Simulation summary

Calculations on MgB2SeS3 (Cm, #8) with r2SCAN meta-GGA yield a hole mass (harmonic mean over directions) of 0.591 m_e, a highest zone-centre vibration of the computed cell of 775.8 cm⁻¹ and an energy of mixing from MgB2S4 and MgB2Se4 in the I4/m structure of 3.378 meV/atom.
With DFT (PBEsol), we obtain for BaSi4O9 (C2, #5) (on the lattice of PbSi4O9) (remark: without LO-TO splitting) a top optical phonon of 1028 cm⁻¹.
Calculations on Cr4VZr (F-43m, #216) with HSE06 hybrid DFT yield a bulk modulus of 233 GPa.
Calculations on Al2CaB2O7 (R32, #155) (at 2 GPa) with r2SCAN meta-GGA yield a lowest optical phonon at the zone centre (negative if imaginary) of -31.74 cm⁻¹, a mean electronic relative permittivity of 2.405, a long-wavelength refractive index (mean over directions) of 1.551 and a birefringence (extraordinary less ordinary index) of -0.069.
With r2SCAN meta-GGA, we obtain for AlInZn3 (P63mc, #186) a density of 6.523 g/cm³, a mean distance to the nearest neighbour of 2.741 Å, a lattice constant a of 2.971 Å and a mean distance from the In site to its 12 nearest neighbours of 3.001 Å.
Calculations on manganese(II) sulfide (MnS) (I-4m2, #119) with SevenNet-0 (machine-learned potential) (remark: doubtful) yield a highest zone-centre vibration of the computed cell of 273.3 cm⁻¹.
With HSE06 hybrid DFT, we obtain for AuLu2Hf (P4/mmm, #123) an energy of formation of -0.34 eV per atom.
Calculations on AlBAs2 (R3m) (at 20 GPa) with DFT (PBEsol) yield a lowest optical phonon at the zone centre (negative if imaginary) of -32.56 cm⁻¹.
Calculations on Mo2WV2 (R-3m, #166) with DFT (PBEsol) yield a resistivity times mean free path, ρλ (in the basal plane) of 7.471 10⁻¹⁶ Ω m², a resistivity times mean free path, ρλ (along c) of 7.799 10⁻¹⁶ Ω m², a Poisson's ratio (Hill average) of 0.326, a longitudinal speed of sound in a polycrystal of 5.961 km/s, a transverse speed of sound in a polycrystal of 3.032 km/s and an elastic Debye temperature of 416.0 K.
With PET-OMAD-S (machine-learned potential), we obtain for Al2Ga5P3Sb4 (R3m, #160) (+3% biaxial strain in the (0001) plane, other dimensions held) an energy relative to the unstrained cell of 18.37 meV/atom and a mean in-plane stress, positive in tension of 3.711 GPa.
Calculations on Sn2Ga4PtPdCa2 (Amm2, #38) with WC yield a calculated band gap of 0.00 eV.
Calculations on NbHf (Cmmm, #65) with DFT (PBEsol) yield a density of 11.76 g/cm³, a mean distance to the nearest neighbour of 2.909 Å, a lattice constant a of 3.354 Å, a lattice constant b of 4.809 Å, a lattice constant c of 4.753 Å and a mean distance from the Hf site to its 8 nearest neighbours of 2.920 Å.
Calculations on ZrHfCN (R3m, #160) with r2SCAN meta-GGA yield a resistivity from phonons at 300 K (in the basal plane) of 11.77 μΩ cm, a resistivity from phonons at 300 K (along c) of 12.73 μΩ cm, an electron-phonon coupling constant λ of 0.475 and an electrons' mean free path at 300 K of 9.100 nm.
Calculations on D022 InPd3 with HSE12s yield a density of states within about 0.2 eV of the Fermi level of 0.258 states/eV per atom and a mean Fermi velocity of 9.793 10⁵ m/s.
Experiment gives unstrained Cu2ZnSnSe4 (I-42m) a volume of 22.93 Å³/atom (diffraction). With DFT (PBEsol), we obtain for stannite-type CZTSe (-2.4% uniaxial strain along [110]) a volume of 22.4 Å³ per atom.
Calculations on Ta2Cr2C3 (C2/m, #12) with HSE06 hybrid DFT yield a volume of 10.7 Å³ per atom.
In the lab, unstrained SiC (6H, P63mc) shows a static permittivity of 10 (300 K). Calculations on moissanite-6H (silicon carbide) (+1% biaxial strain in the (10-10) plane, other dimensions held) with r2SCAN meta-GGA yield a static permittivity of 10.0.
Calculations on η-manganese(II) nitride (I4/mmm, #139) (-2.4% uniaxial strain along [001]) with DFT (PBEsol) yield a volume of 9.0 Å³ per atom.
With r²SCAN+rVV10, we obtain for Al6GaP7 (I-4m2, #119) (remark: doubtful) a mean electron mass of 0.34 electron masses.
Calculations on Na2SiSeO6 (R3) with ωB97X yield a calculated band gap of 10.06 eV.
With DFT-LDA, we obtain for Ga2AlBSb4 (P3m1) a density of states within about 0.2 eV of the Fermi level of 0.055 states/eV per atom, a shear modulus (Hill average) of 37.34 GPa, a Young's modulus (Hill average) of 93.50 GPa, an elastic constant C11 of 112.0 GPa, an elastic constant C12 of 38.37 GPa and an elastic constant C13 of 29.04 GPa.
In experiments on unstrained TeO2 (α, P41212), the optical gap is 3.75 eV. With HSE06 hybrid DFT, we obtain for γ-TeO2 (P212121) (-3.6% uniaxial strain along [100], other dimensions held) a calculated band gap of 4.23 eV.
When unstrained SrSiO3 (monoclinic, C2/c) is measured, the density is 3.65 g/cm³. With r2SCAN meta-GGA, we obtain for cubic perovskite strontium metasilicate (-1.6% uniaxial strain along [110]) a density of 5.586 g/cm³, a mean distance to the nearest neighbour of 1.968 Å, a shortest distance from Sr to its first shell of neighbours of 2.548 Å, a longest distance from Sr to its first shell of neighbours of 2.589 Å and a mean transverse strain of 0.334 %.
Calculations on HgAu2Cl2Br2 (C2, #5) with DFT-LDA yield a calculated smallest direct gap of 1.727 eV.